formula; space group; system; method; theoretical E_gap [eV]; expt.
ZrTaO4; I41md; -; PBE; 0.00; -
trigonal LaLuO3 (11-20) surface; P3m1, No. 156; 3.8 Å thick; PBEsol; 2.92; bulk LaLuO3 (perovskite, Pnma): optical gap = 5.6 eV
rhombohedral CsO3Cl; R3m, No. 160; -; LAK; 5.87; -
rhombohedral Al5P2As3 (11-20) surface; R3m, No. 160; 8.0 Å thick; HSE06; 1.93; -
AlIn5N6; P31m; (10-10) surface, 10.5 Å film; HSE06@PBE; 1.34; -
orthorhombic GeSi5 (100) surface; Imm2, No. 44; H-passivated thin film, t = 7.7 Å; HSEsol; 1.84; -
rhombohedral Bi2Te2Se; R3m, No. 160; 2D slab, 2 ML; r2SCAN; 0.77; Bi2Te2Se (R-3m): band gap = 0.3 eV (n-type)
rhombohedral YScO3; R3, No. 146; -; PBEsol; 4.33; YScO3 (amorphous): band gap = 6.0 eV (film)
orthorhombic CsNaK2Cl4; Amm2, No. 38; -; WC; 3.90; -
Na2S; -; (111) surface slab, ~11 Å thick, outermost Na replaced by Ag; BLYP; 0.88; -
TlI; Fm-3m; (110) surface, 7.6 Å film; PBE; 1.87; bulk TlI (Cmcm): band gap = 2.8 eV
zinc-blende GaP (110) surface; -; 9.7 Å thick; HSE06@PBE; 1.68; GaP (F-43m): band gap = 2.3 eV (p-type)
rhombohedral SnZnSe2; R3m, No. 160; 2D slab, 1 layer thick; PBEsol+D3; 1.24; -
monoclinic Ga4AlP4N; Cm, No. 8; -; r2SCAN; 0.75; -
vacancy-ordered double perovskite Cs2SnCl6; Fm-3m; (110) surface, 14.6 Å film; PBEsol+D3(BJ); 2.57; bulk Cs2SnCl6 (Fm-3m): optical gap = 4.89 eV (powder, diffuse reflectance)
monoclinic GeSi2N4; P2_1/m, No. 11; -; HSE06@PBE; 5.21; -
trigonal Ga2AlAs3; P3m1, No. 156; -; HSE06; 1.61; -
orthorhombic Lu2Sc3N5 (010) surface; Immm, No. 71; 6.9 Å thick; PBE; 0.26; -
sphalerite ZnTe; -; -; PBE; 1.11; band gap = 2.26 eV (cubic, 300 K)
SrCaO2; P-6m2; -; r²SCAN+rVV10; 3.51; -
Ca2HfZrS6; R3; -; PBE; 1.60; -
AlZn; Pmma; -; r2SCAN; 0.00; -
tetragonal In2GaP3 (100) surface; I-4m2, No. 119; 6.1 Å thick; HSE06@PBE; 1.18; -
TiTaSi4; -; (110) surface slab, ca. 8 Å thick, in the ordered crystal's own setting, outermost Si sites occupied by Ge; LDA; 0.00; -